Calculated properties

compound, symmetry, method, remark, calculated band gap [eV], experimental value
alpha-mercury, -, r2SCAN+rVV10, -, 0.00, "band gap = 0 eV (solid, a metal, no gap)"
NaLa4Rh6Ga6, No. 229, r2SCAN, -, 0.00, -
ZnIn2TiO6, Ibca, HSE06, -, 3.83, -
K2BiInS4, No. 13, r2SCAN+rVV10, -, 2.33, -
LiScZr15O31, No. 1, r2SCAN, -, 1.47, -
Ag2Hg2SiSeS4, No. 5, G0W0 with spin-orbit coupling, -, 1.41, -
HfSnSe3, Pnma, r2SCAN+rVV10, -, 1.02, -
Li5Ho6CuO12, P21/m, r2SCAN, 4f levels left out, 3.21, -
BiAlO3, No. 62, HSE06, -, 3.52, -
Sr2Hf6N9, No. 162, r2SCAN, -, 0.00, -
FeSi14H12, No. 143, r2SCAN, -, 1.36, -
LiMgRuIrSi2, P2221, r2SCAN, -, 0.00, -
MAX-phase Hf2GeC, -, r2SCAN, -, 0.00, -
pyrochlore lanthanum hafnate, No. 227, HSE06, -, 5.98, "La2Hf2O7 (Fd-3m): band gap = 5.6 eV (film, photoconductivity)"
layered perovskite rubidium lanthanum tantalate, -, r2SCANh, -, 3.68, "optical gap = 3.88 eV (roughly, at an unstated temperature, from a Tauc plot, on a powder)"
Dy2NCl3, No. 60, DD-RSH-CAM, 4f levels left out, 5.94, -
LiCu15InB15S32, No. 1, B3LYP, -, 2.56, -
CaY12Zr2TcO24, No. 148, HSE06, -, 2.00, -
Be5TiN4, No. 58, HSE06, -, 1.64, -
LiCa6LaTi8O24, No. 6, PBE0, -, 4.74, -
Y7Cu16Sc8BTe32, Cm, HSEsol, -, 0.56, -
Cs2NdCl5, Pnma, HSE06, 4f levels left out, 5.90, -
gamma-tristrontium tungstate, -, HSE06, -, 4.57, -
ZnInAsTe, No. 160, r2SCANh, -, 1.08, -
Sr6SnO8, No. 225, HSE06, -, 3.98, -
La17ScZn17GeSi18, No. 25, r2SCAN, -, 0.00, -
IrSiPo, P21/c, r2SCANh, -, 0.87, -
Bi2Pt2AuTe4, No. 164, r2SCAN+D4, -, 0.00, -
Sr8Ca7AgO16, No. 12, r2SCAN0, -, 2.67, -
orthorhombic-I zirconia, -, HSE06, -, 5.17, ZrO2 (P21/c): band gap = 5.5 eV
TlCa7W8O32, No. 81, r2SCAN+U+rVV10, -, 0.48, -
Ca26ZrC27Se9, No. 187, B3LYP, -, 1.56, -